DFT results

With DFT-r2SCAN, we obtain for TiAu₂Zn (space group Fm3̄m) a mass density of 12.99 g/cm3, an energy above the convex hull of competing phases of 15 meV atom⁻¹, an atomisation energy per atom of 3.63 eV atom⁻¹ and a N(E_F) of 0.51 per eV per atom. With DFT-r2SCAN, we obtain for BaGaSbO (space group Pmc21) an average effective mass of the heavier carrier of 0.34 m0. With DFT-PBEsol, we obtain for hexagonal MoP a room-temperature resistivity of 10.2 uOhm cm. With DFT-HSE06, we obtain for Dy(OH)₂Cl (space group P2₁/m) (remark: 4f levels left out) a calculated E_g of 6.17 eV. With DFT-r2SCAN, we obtain for Tb₂(AsO₄)(PO₄) (space group Pc) (remark: 4f levels left out) a calculated E_g of 5.33 eV. Calculations on CsTlSe (space group P6₃mc) with DFT-r2SCAN (remark: without LO-TO splitting) yield a highest-frequency Γ mode without LO–TO splitting of 141 1/cm. Calculations on tetragonal CsAgCl₂ with PBEsol, quasi-harmonic to first order yield an orientationally averaged linear TEC α at T = 300 K (GGA-PBEsol) of 42.9 ppm/°C, a GGA-PBEsol mean Grüneisen coefficient at 300 K of 1.92 and a PBEsol thermal pressure coefficient at 300 K of 2.57 MPa/K. With DFT-r2SCAN, we obtain for Na₅SiP₃ (space group C2/m) a volume per atom of 22.6 A^3/atom. Calculations on Gd₂CuCoO₆ (space group R3̄) with derived from r2SCAN+U and from harmonic phonons (PBEsol) yield a PBEsol harmonic phonon heat capacity per unit volume at 298 K of 3.13 MJ/(m³·K). With DFT-r2SCAN, we obtain for RbBiHf₂O₆ (space group R3) an ε_inf of 4.49, a minimum optical phonon frequency at q = 0 of 61 1/cm and a highest optical phonon frequency for q → 0 including the nonanalytic term of 821 1/cm. With PBEsol, quasi-harmonic to first order, we obtain for Mg₄Rh₇P₆ (space group Im3̄m) a linear thermal expansivity α averaged from 300 K to 1000 K using the PBEsol functional of 10.9 ppm/°C, an orientationally averaged linear TEC α at T = 300 K (GGA-PBEsol) of 10.0 ppm/°C, a GGA-PBEsol mean Grüneisen coefficient at 300 K of 1.89 and a PBEsol thermal pressure coefficient at 300 K of 5.01 MPa/K. With HSE06+D3, we obtain for HgI (space group R3m) a formation energy per atom of -0.27 eV atom⁻¹. As measured, Hg2I2 (I4/mmm) has a formation enthalpy of -121.34 kJ/mol (298 K). With DFT-HSE06, we obtain for In₄Te₃ (space group Pnnm) a calculated minimum vertical gap between the valence and conduction bands of 0.48 eV. When it is measured, the band gap is 0.48 eV. Calculations on Li₆Tl₂Si (space group Cmmm) with DFT-r2SCAN yield a formation energy per atom of -0.19 eV atom⁻¹. With r2SCAN, of the electrons alone, at long wavelengths, we obtain for NaAsF₆ (space group Fm3̄m) a refractive index n of 1.304 and an optical birefringence of 0.000. With PBEsol, with HSE06's band energies, we obtain for Pb₂TeI₂ (space group P3̄m1) (carriers: electrons) a best-axis electron mobility from a full-matrix-element calculation of 170 cm²/Vs, a μ_n (basal plane) of 170 cm²/Vs, a mobility of electrons along the unique axis c of a uniaxial crystal of 18 cm²/Vs, a μ(m*_DOS/m_0)^(3/2) for electrons of 26 cm²/Vs, an electron momentum scattering time of 15 fs and an n-type Seebeck coefficient magnitude predicted by that model for 10¹⁸ carriers/cm³ of 360 μV K⁻¹. With vdW-DF-cx, we obtain for delafossite CuInO₂ a volume per atom of 13.7 A^3/atom. Measurements on CuInO2 (R-3m) find a volume of 13.60 Å³/atom (diffraction). With r2SCAN+rVV10, we obtain for SrSiF₆ (space group R3̄m) (remark: without LO-TO splitting) a highest-frequency Γ mode without LO–TO splitting of 732 1/cm. Calculations on Cs₃Sc₃Zr₂S₁₀ (space group Cm) with DFT-HSE06 yield a calculated E_g of 2.46 eV. With r2SCAN+rVV10, we obtain for KSbBr₄ (space group C2/c) a mass density of 3.87 g/cm3, an energy above the convex hull of competing phases of 22 meV atom⁻¹ and an atomisation energy per atom of 2.72 eV atom⁻¹. With Boltzmann equation in r2SCAN, we obtain for LiNbO3-type MgTiO3 (space group R3c) a coherence fraction κ_C/(κ_P + κ_C) at 300 K from r2SCAN BTE calculations of 4 %, an orientationally averaged κ_lat at 300 K from r2SCAN of 12.6 W/m·K, a κ_L,max/κ_L,min at 300 K (r2SCAN, BTE) of 1.04, a worst-direction phonon thermal conductivity k_ph at 300 K (Boltzmann transport, r2SCAN) of 12.19 W/m·K and a mean relative spectral width of the phonon modes at 300 K from Boltzmann transport theory at the r²SCAN level of 1.3 %. When MgTiO3 (R-3) is measured, the thermal conductivity is 7.53 W/(m K) (commercial dielectric ceramic grade). Calculations on Tl₂P₂S₆ (space group Immm) with DFT-r2SCAN yield a calculated Kane parameter E_p for the transition across the lowest direct bandgap of 0.00 eV and a calculated optical absorption edge minus bandgap of 0.27 eV. Calculations on K₂MgTa₂O₇ (space group R3̄m) with DFT-HSE06 yield a volume per atom of 19.5 A^3/atom. Calculations on PbBi₂S₄ (space group Imma) with r2SCAN+rVV10 yield an electron effective mass for density of states calculations of 0.17 m0, a m*_e along the lightest axis of 0.10 m0, an electron effective mass in the heaviest direction of 0.45 m0, an energy separation to the next conduction band at the CBM of 0.19 eV, a valence-band DOS effective mass of 0.11 m0 and a m_h* along the lightest direction of 0.09 m0.